Calculated properties

[r2SCAN+D3(BJ)] C3IN (P21/m): lowest ω_opt(Γ) (< 0 if imaginary) = 31.89 1/cm
[PBEsol] BaSr3Co2Pd2N2 (Fmmm), +1% biaxial strain in the (010) plane, other dimensions held (remark: without LO-TO splitting): highest Γ-point phonon frequency = 816 1/cm
[PET-OMat-S (machine-learned potential)] Mg3BN3 (P4/mmm): formation enthalpy = -0.87 eV per atom
[DD-r2SCANH] MgZnO2 (No. 123), at p = 15 GPa: theoretical energy gap = 5.09 eV [lab value: MgZnO2 (alloy, P63mc): band gap = 4.5 eV (film)]
[r2SCAN+SOC] Mo3Ag (No. 71): electronic DOS in a window of about ±0.2 eV centered on the Fermi energy = 0.767 states/eV per atom, mean magnitude of the group velocity on the Fermi surface = 4.107 10⁵ m/s
[optB88-vdW] Sr4Pd4Sb3As (No. 44): formation energy referenced to the P63/mmc phases of SrPdSb and SrPdAs = 7.624 meV/atom
[r2SCAN] AcHgO6I (No. 149), (0001) in-plane biaxial strain of -3%: (0001) out-of-plane strain = 3.900 %
[PBEsol] Mg4PdAl (I422): atomic volume = 19.4 Å^3/atom
[PBEsol] Ba2TcH7 (Cm): VRH shear modulus G = 13.31 GPa, Hill-averaged Young's modulus = 35.74 GPa, Poisson's ratio from the Hill-averaged bulk and shear moduli = 0.343, polycrystalline P-wave velocity = 3.484 km/s, isotropic aggregate VS = 1.703 km/s
[LDA] Cu2Ga2Al (No. 164): atomic volume = 14.2 Å^3/atom
[PBEsol] MgZn4S5 (I-4m2): atomic volume = 19.8 Å^3/atom
[PET-OMAD-S (machine-learned potential)] In4As3Sb (No. 160), (0001) in-plane biaxial strain of -1% (remark: without LO-TO splitting): highest Γ-point phonon frequency = 214 1/cm
[RPA@r2SCAN] half-Heusler NbIrGe: formation enthalpy = -0.63 eV per atom
[HSE06] Ag4TiTe4 (I-42m): elastic stiffness c13 = 27.67 GPa, elastic stiffness c33 = 46.70 GPa, elastic stiffness c44 = 12.31 GPa, Poisson's ratio from the Hill-averaged bulk and shear moduli = 0.335, polycrystalline P-wave velocity = 2.907 km/s, isotropic aggregate VS = 1.448 km/s
[LDA] D022 VNi3: atomic volume = 10.5 Å^3/atom [lab value: volume = 11.14 Å³/atom (diffraction)]
[PBEsol] Au5Cu (No. 123): formation enthalpy = -0.03 eV per atom
[HSE06] CsKCd2As2 (C2/m): atomic volume = 32.9 Å^3/atom
[r2SCAN+D3(BJ)] PdSe2Cl6 (P-1), at 4 GPa: lowest ω_opt(Γ) (< 0 if imaginary) = 47.38 1/cm
[PBEsol] V5Mo3 (Cmmm): atomic volume = 13.8 Å^3/atom
[PBEsol] HfZrRh6 (No. 123): formation enthalpy = -0.72 eV per atom
[PBEsol] AlGeO3 (P-31m): theoretical minimum direct band gap = 3.264 eV
[PET-OMat-S (machine-learned potential)] MgGaBi (No. 216) (remark: without LO-TO splitting): highest Γ-point phonon frequency = 199 1/cm
[PET-MAD-S 1.6+D3(BJ) (machine-learned potential)] Zr2PbGeS6Se2 (Cm), -0.5% biaxial strain in the (100) plane (remark: without LO-TO splitting): highest Γ-point phonon frequency = 524 1/cm
[MACE-MPA-0 (machine-learned potential)] VCr3B8 (No. 191): bulk modulus = 258 GPa
[r2SCAN] barium tetrafluorostannate (BaSnF4) (No. 38), at the lattice parameters of BaGeF4 (remark: without LO-TO splitting): highest Γ-point phonon frequency = 377 1/cm [lab value: BaSnF4 (P4/nmm): highest zone-centre phonon = 467 cm⁻¹ (powder, Raman at ambient pressure)]
[HSE06] HfNiP (No. 187), (0001) in-plane biaxial strain of -2.4%: electronic DOS in a window of about ±0.2 eV centered on the Fermi energy = 0.401 states/eV per atom, mean magnitude of the group velocity on the Fermi surface = 5.703 10⁵ m/s, strain energy = 24.85 meV/atom, mean biaxial stress (tension positive) = -11.85 GPa
[r2SCAN] Cu4SO3 (I-42m): electronic DOS in a window of about ±0.4 eV centered on the Fermi energy = 0.505 states/eV per atom, highest zone-center phonon frequency of the computed cell = 520.0 1/cm, formation energy referenced to the P42/mmc phases of CuO and CuS = 74.44 meV/atom
[PBEsol] Nb4MoN5 (No. 38): theoretical energy gap = 0.00 eV
[r2SCAN] Sr2CdH6 (No. 225), at the lattice parameters of Ba2CdH6: average nearest-neighbour interatomic distance = 2.206 Å, average of the 12 shortest interatomic distances from the Sr site = 2.890 Å
[r2SCAN] Al2Si2S5O (No. 8) (remark: doubtful): electron effective mass m* = 0.45 m₀
[r2SCAN] InGaBP3 (No. 186), (0001) in-plane biaxial strain of -1%: atomic volume = 18.7 Å^3/atom
[TPSSh] wurtzite gallium(III) arsenide (No. 186), (11-20) in-plane biaxial strain of +1.5%: theoretical minimum direct band gap = 0.858 eV, strain energy = 4.481 meV/atom, mean biaxial stress (tension positive) = 2.220 GPa [lab value: unstrained GaAs (zincblende, F-43m): band gap = 1.43 eV]